{"formula": "W2MoGeSi5", "sg": "Cm", "xc": "MACE-MPA-0 (machine-learned potential)", "V/N [Å3/atom]": 13.8}
{"formula": "SrCaPt6O8", "sg": "Pm-3", "xc": "MACE-MPA-0 (machine-learned potential)", "ΔEf [eV per atom]": -1.18}
{"formula": "Mo6C5", "sg": "C2/m", "case": "(110) surface, 8.9 Å film", "xc": "DFT-r2SCAN", "remark": "doubtful: it includes the strain energy of another functional's geometry", "surface formation energy [J/m²]": 1.81}
{"formula": "BN", "sg": "F-43m", "case": "(110) surface, 9.0 Å film", "xc": "HSE06@PBE", "computed band gap [eV]": 3.79, "experiment": "bulk BN (cubic, F-43m): band gap = 6.0 eV"}
{"formula": "fcc Cu", "case": "(001) surface plane, 3.6 Å thick layer", "xc": "revPBE", "remark": "doubtful: it includes the strain energy of another functional's geometry", "surface formation energy [J/m²]": 1.25, "experiment": "Cu (Fm-3m): mean surface energy = 1.72 J/m² (at melting point)"}
{"formula": "ordered ZnS0.8Se0.2", "sg": "R3m", "case": "(11-20) surface plane, 3.8 Å thick layer", "xc": "optB88-vdW", "remark": "doubtful: it includes the strain energy of another functional's geometry", "surface formation energy [J/m²]": 0.49}
{"formula": "rutile-type RhO2", "xc": "MS2", "DOS within ~0.4 eV of EF [states/eV per atom]": 0.573}
{"formula": "Na3Cu5O4", "sg": "Cm", "xc": "PBE0", "computed largest Eg near the Fermi energy [eV]": 3.012, "computed highest occupied to lowest unoccupied eigenvalue gap [eV]": 3.012}
{"formula": "MgTiO3", "case": "(0001)-oriented film, around 9 Å in thickness", "xc": "DFT-PBEsol", "electron affinity [eV]": 2.37}
{"formula": "SrSi2", "sg": "P4332", "case": "Ga substituting for Si, 1 in 16", "xc": "DFT-r2SCAN", "unit cell dimension a [Å]": 6.552, "⟨d⟩ from the doped site to its 3 NNs [Å]": 2.448, "lattice volume change on a per-atom basis [%]": 0.376}
{"formula": "stishovite (SiO2)", "case": "(001) surface plane, 6.7 Å thick layer", "xc": "r2SCAN+D3(BJ)-ATM", "computed band gap [eV]": 3.30, "experiment": "bulk SiO2 (P42/mnm): optical gap = 8.75 eV (single crystal, 290 K, optical absorption threshold)"}
{"formula": "rock-salt MgSe", "sg": "Fm-3m", "case": "(001) surface plane, 10.9 Å thick layer", "xc": "HSE06@PBE", "electron affinity [eV]": 2.99}